Computed values

MgZnO2 [Pmmn] (+2% biaxial strain in the (100) plane) was studied in r2SCAN, where its average κ_L at 300 K equals 9.933 W/(m·K) and its average κ_L at 300 K (isotopically pure) equals 10.06 W/(m·K).
wurtzite beryllia (+5.4% shear strain between [11-20] and [0001]) was studied in PET-OMAD-S (machine-learned potential), where its average κ_L at 300 K equals 305.5 W/(m·K), its in-plane (⊥ c) lattice thermal conductivity at 300 K equals 309.3 W/(m·K), its lattice contribution to the c-axis thermal conductivity at 300 K equals 297.9 W/(m·K) and its average κ_L at 300 K (isotopically pure) equals 311.2 W/(m·K). As measured, unstrained BeO (P63mc) has a thermal conductivity of 370 W/(m K) (300 K) and a thermal conductivity of 2.1 W/(cm K) (density 2.8 g/cm3). As measured, unstrained BeO (bromellite, P63mc) has a thermal conductivity of 370 W/(m K) (in the basal plane).
CdCN2 [R-3m] was studied in PET-OMAD-S (machine-learned potential), where its average κ_L at 300 K equals 5.514 W/(m·K) and its average κ_L at 300 K (isotopically pure) equals 5.546 W/(m·K).
Within PET-OMAD-S (machine-learned potential), GeSi5N8 [F-43m] is found to have an average κ_L at 300 K of 80.12 W/(m·K) and an average κ_L at 300 K (isotopically pure) of 86.18 W/(m·K).
Within PET-MAD-S 1.6 (machine-learned potential), Mg3Zn5O8 [P3m1] is found to have an average κ_L at 300 K of 31.79 W/(m·K), an in-plane (⊥ c) lattice thermal conductivity at 300 K of 38.26 W/(m·K), a lattice contribution to the c-axis thermal conductivity at 300 K of 18.86 W/(m·K) and an average κ_L at 300 K (isotopically pure) of 34.72 W/(m·K).
Within PET-MAD-S 1.6+D3(BJ) (machine-learned potential), AlSiP [P3m1] is found to have an average κ_L at 300 K of 93.20 W/(m·K), an in-plane (⊥ c) lattice thermal conductivity at 300 K of 97.02 W/(m·K), a lattice contribution to the c-axis thermal conductivity at 300 K of 85.55 W/(m·K) and an average κ_L at 300 K (isotopically pure) of 94.69 W/(m·K).
Within PET-MAD-S 1.6 (machine-learned potential), SrCaF4 [R-3m] is found to have an average κ_L at 300 K of 4.296 W/(m·K), an in-plane (⊥ c) lattice thermal conductivity at 300 K of 4.391 W/(m·K), a lattice contribution to the c-axis thermal conductivity at 300 K of 4.107 W/(m·K) and an average κ_L at 300 K (isotopically pure) of 4.302 W/(m·K). Measurements on SrCaF4 (alloy, Fm-3m) find a thermal conductivity of 3.38 W/(m K) (295 K).
beta-gallium monosulfide [P63/mmc] (+2.25% uniaxial strain along [0001]) was studied in r²SCAN+D3(BJ), where its average κ_L at 300 K equals 27.88 W/(m·K), its in-plane (⊥ c) lattice thermal conductivity at 300 K equals 41.30 W/(m·K), its lattice contribution to the c-axis thermal conductivity at 300 K equals 1.046 W/(m·K) and its average κ_L at 300 K (isotopically pure) equals 30.10 W/(m·K). When unstrained GaS (P63/mmc) is measured, the thermal conductivity is 10 W/(m K) (single crystal, in the basal plane, 295 K, steady-state heat flow).
Within PET-OMat-S (machine-learned potential), Mg5ZnO6 [P2/m] is found to have an average κ_L at 300 K of 11.80 W/(m·K) and an average κ_L at 300 K (isotopically pure) of 12.25 W/(m·K).
Within PET-OMat-S (machine-learned potential), stannite copper zinc tin sulfide is found to have an average κ_L at 300 K of 8.410 W/(m·K), an in-plane (⊥ c) lattice thermal conductivity at 300 K of 8.762 W/(m·K), a lattice contribution to the c-axis thermal conductivity at 300 K of 7.707 W/(m·K) and an average κ_L at 300 K (isotopically pure) of 8.512 W/(m·K). When Cu2ZnSnS4 (I-42m) is measured, the thermal conductivity is 3 W/(m K) (300 K, measured total conductivity of a poor electrical conductor).
GaAlN2 [R-3m] (at 3 GPa) was studied in PBEsol (remark: doubtful), where its average κ_L at 300 K equals 20.62 W/(m·K), its in-plane (⊥ c) lattice thermal conductivity at 300 K equals 20.74 W/(m·K), its lattice contribution to the c-axis thermal conductivity at 300 K equals 20.38 W/(m·K) and its average κ_L at 300 K (isotopically pure) equals 20.78 W/(m·K).
Within PET-OMat-S (machine-learned potential), GaAl6BN8 [P-4m2] (-1% biaxial strain in the (001) plane) is found to have an average κ_L at 300 K of 58.67 W/(m·K), an in-plane (⊥ c) lattice thermal conductivity at 300 K of 57.85 W/(m·K), a lattice contribution to the c-axis thermal conductivity at 300 K of 60.30 W/(m·K) and an average κ_L at 300 K (isotopically pure) of 60.29 W/(m·K).
Within PET-OMAD-S (machine-learned potential), Ga2Al3N5 [R3m] (at 4 GPa) is found to have an average κ_L at 300 K of 126.8 W/(m·K), an in-plane (⊥ c) lattice thermal conductivity at 300 K of 155.2 W/(m·K) and an average κ_L at 300 K (isotopically pure) of 135.4 W/(m·K).
Within r2SCAN, Ga8Sb5As3 [I-4m2] is found to have an average κ_L at 300 K of 21.10 W/(m·K), an in-plane (⊥ c) lattice thermal conductivity at 300 K of 20.92 W/(m·K), a lattice contribution to the c-axis thermal conductivity at 300 K of 21.47 W/(m·K) and an average κ_L at 300 K (isotopically pure) of 21.46 W/(m·K).
Within r2SCAN, ScGaAl2N4 [Cmmm] (at 4 GPa) is found to have an average κ_L at 300 K of 16.66 W/(m·K) and an average κ_L at 300 K (isotopically pure) of 16.75 W/(m·K).
AgAuAl2O4 [P-6m2] (+1% uniaxial strain along [0001]) was studied in PET-OMat-S (machine-learned potential), where its average κ_L at 300 K equals 29.67 W/(m·K), its in-plane (⊥ c) lattice thermal conductivity at 300 K equals 32.71 W/(m·K), its lattice contribution to the c-axis thermal conductivity at 300 K equals 23.61 W/(m·K) and its average κ_L at 300 K (isotopically pure) equals 29.86 W/(m·K).
Within PET-OMat-S+D3(BJ) (machine-learned potential), BeCd3Se4 [P-43m] is found to have an average κ_L at 300 K of 4.912 W/(m·K) and an average κ_L at 300 K (isotopically pure) of 5.043 W/(m·K).
double perovskite Ba2ScSbO6 was studied in PET-OMAD-S (machine-learned potential), where its average κ_L at 300 K equals 6.801 W/(m·K) and its average κ_L at 300 K (isotopically pure) equals 6.832 W/(m·K).
Within PET-OMat-S (machine-learned potential), antifluorite lithia (+4.5% uniaxial strain along [111]) is found to have an average κ_L at 300 K of 13.68 W/(m·K), an in-plane (⊥ c) lattice thermal conductivity at 300 K of 14.86 W/(m·K), a lattice contribution to the c-axis thermal conductivity at 300 K of 11.32 W/(m·K) and an average κ_L at 300 K (isotopically pure) of 13.95 W/(m·K).
Within PET-MAD-S 1.6 (machine-learned potential), MgCdTe2 [P-4m2] is found to have an average κ_L at 300 K of 6.269 W/(m·K), an in-plane (⊥ c) lattice thermal conductivity at 300 K of 6.463 W/(m·K), a lattice contribution to the c-axis thermal conductivity at 300 K of 5.881 W/(m·K) and an average κ_L at 300 K (isotopically pure) of 6.429 W/(m·K).
trigonal elemental selenium [P3121] (-2% biaxial strain in the (10-10) plane) was studied in PET-OMat-S+D3(BJ) (machine-learned potential), where its average κ_L at 300 K equals 2.799 W/(m·K), its in-plane (⊥ c) lattice thermal conductivity at 300 K equals 1.916 W/(m·K), its lattice contribution to the c-axis thermal conductivity at 300 K equals 4.565 W/(m·K) and its average κ_L at 300 K (isotopically pure) equals 2.847 W/(m·K). In the lab, unstrained Se (P3121) shows a thermal conductivity of 0.0137 W/(cm K) (in the basal plane, 273.2 K). In the lab, unstrained Se (gray (trigonal), P3121) shows a thermal conductivity of 4.52 W/(m K) (along c, 298 K). In the lab, unstrained Se (hexagonal, P3121) shows a thermal conductivity of 0.02 W/(cm K) (300 K).
Within r2SCAN, BeZn2SSe2 [Imm2] is found to have an average κ_L at 300 K of 15.44 W/(m·K) and an average κ_L at 300 K (isotopically pure) of 16.18 W/(m·K).
Within r2SCAN, zinc-blende MgSe [F-43m] is found to have an average κ_L at 300 K of 27.43 W/(m·K) and an average κ_L at 300 K (isotopically pure) of 30.45 W/(m·K).
Al4As3Sb [Pmm2] (at 4.5 GPa) was studied in PET-OMAD-S+D3(BJ) (machine-learned potential), where its average κ_L at 300 K equals 21.86 W/(m·K) and its average κ_L at 300 K (isotopically pure) equals 22.02 W/(m·K).
Hg4SeS3 [P-43m] was studied in PET-OMat-S (machine-learned potential), where its average κ_L at 300 K equals 1.042 W/(m·K) and its average κ_L at 300 K (isotopically pure) equals 1.045 W/(m·K).
wurtzite beryllium telluride [P63mc] (+0.75% biaxial strain in the (11-20) plane) was studied in PET-OMat-S (machine-learned potential), where its average κ_L at 300 K equals 57.65 W/(m·K), its in-plane (⊥ c) lattice thermal conductivity at 300 K equals 58.67 W/(m·K), its lattice contribution to the c-axis thermal conductivity at 300 K equals 55.60 W/(m·K) and its average κ_L at 300 K (isotopically pure) equals 109.2 W/(m·K).
GaAlAs2 [P3m1] was studied in PET-MAD-S 1.6 (machine-learned potential), where its average κ_L at 300 K equals 42.33 W/(m·K), its in-plane (⊥ c) lattice thermal conductivity at 300 K equals 45.28 W/(m·K), its lattice contribution to the c-axis thermal conductivity at 300 K equals 36.43 W/(m·K) and its average κ_L at 300 K (isotopically pure) equals 43.19 W/(m·K). Measurements on Al0.5Ga0.5As (alloy, F-43m) find a thermal conductivity of 11 W/(m K) (alloy).
NaMgSb [P4/nmm] was studied in r2SCAN, where its average κ_L at 300 K equals 2.372 W/(m·K), its in-plane (⊥ c) lattice thermal conductivity at 300 K equals 2.848 W/(m·K), its lattice contribution to the c-axis thermal conductivity at 300 K equals 1.420 W/(m·K) and its average κ_L at 300 K (isotopically pure) equals 2.436 W/(m·K).
Within PET-OMat-S (machine-learned potential), Na4SeS [P4/mmm] is found to have an average κ_L at 300 K of 2.869 W/(m·K), an in-plane (⊥ c) lattice thermal conductivity at 300 K of 3.023 W/(m·K), a lattice contribution to the c-axis thermal conductivity at 300 K of 2.561 W/(m·K) and an average κ_L at 300 K (isotopically pure) of 2.887 W/(m·K).
Within PBEsol, SrMg2N2 [P-3m1] is found to have an average κ_L at 300 K of 10.30 W/(m·K), an in-plane (⊥ c) lattice thermal conductivity at 300 K of 11.64 W/(m·K), a lattice contribution to the c-axis thermal conductivity at 300 K of 7.634 W/(m·K) and an average κ_L at 300 K (isotopically pure) of 10.46 W/(m·K).
Within PET-OMAD-S (machine-learned potential), MgCd2Se3 [P3m1] is found to have an average κ_L at 300 K of 4.631 W/(m·K), an in-plane (⊥ c) lattice thermal conductivity at 300 K of 4.983 W/(m·K), a lattice contribution to the c-axis thermal conductivity at 300 K of 3.926 W/(m·K) and an average κ_L at 300 K (isotopically pure) of 4.742 W/(m·K).
rhombohedral potassium niobium oxide was studied in PBEsol, where its average κ_L at 300 K equals 8.418 W/(m·K), its in-plane (⊥ c) lattice thermal conductivity at 300 K equals 8.551 W/(m·K), its lattice contribution to the c-axis thermal conductivity at 300 K equals 8.152 W/(m·K) and its average κ_L at 300 K (isotopically pure) equals 8.463 W/(m·K). When KNbO3 (orthorhombic, Amm2) is measured, the thermal conductivity is 4 W/(m K).